BaMo4O8(PO4)2 (I-42m): theory against experiment

Volume: calculated: r2SCAN+U 13.67 Å³/atom; DFT (r2SCAN) 13.67 Å³/atom | expt.: 13.55 Å³/atom (diffraction)